| Formula | Space group | Method | Volume [Å³ per atom] | observed |
|---|---|---|---|---|
| KLiTiF6 | P21/c | r2SCAN | 13.8 | - |
| monoclinic ZnSb₂F₈ | No. 12 | optB86b-vdW | 14.6 | - |
| rhombohedral Sn₃WO₆ | No. 148 | HSE06 | 15.0 | - |
| orthorhombic V₂MoO₈ | No. 35 | r2SCAN+rVV10 | 12.9 | volume = 13.18 Å³/atom (diffraction) |
| hexagonal ordered Zr₀.₂₅Ti₀.₇₅ | No. 194 | r2SCAN | 18.9 | - |
| Dy2MnPtO6 | P21/c | r2SCAN+U | 11.8 | - |
| Heusler ScPd2Al | Fm-3m | r2SCAN | 15.9 | - |
| tetragonal MgNbAg | No. 129 | r2SCAN | 19.0 | - |
| orthorhombic Zr₂CdTl | No. 65 | r2SCAN | 21.9 | - |
| rhombohedral V₆Fe₇ | No. 166 | r2SCAN | 12.3 | - |
| triclinic Fe₉O₁₀ | No. 2 | r2SCAN+U | 10.4 | - |
| rhombohedral GeSiTe₃ | No. 148 | HSE06 | 37.6 | - |
| trigonal BaGeTeO₆ | No. 149 | HSE06 | 14.6 | - |
| hexagonal LiBaP | No. 187 | r2SCAN | 25.4 | - |
| orthorhombic KSrVO₄ (potassium strontium vanadate) | No. 62 | r2SCAN+rVV10 | 15.1 | volume = 15.30 Å³/atom (diffraction) |
| wurtzite GaBi | P63mc | HSE06+D3 | 30.4 | - |